ZnSb2O6 (P-31m): theory against experiment

Lattice constant a
- calculated, PBEsol: 5.204 Å
- measured: 5.114 Å (powder XRD)

Lattice constant c
- calculated, PBEsol: 4.487 Å
- measured: 4.568 Å (powder XRD)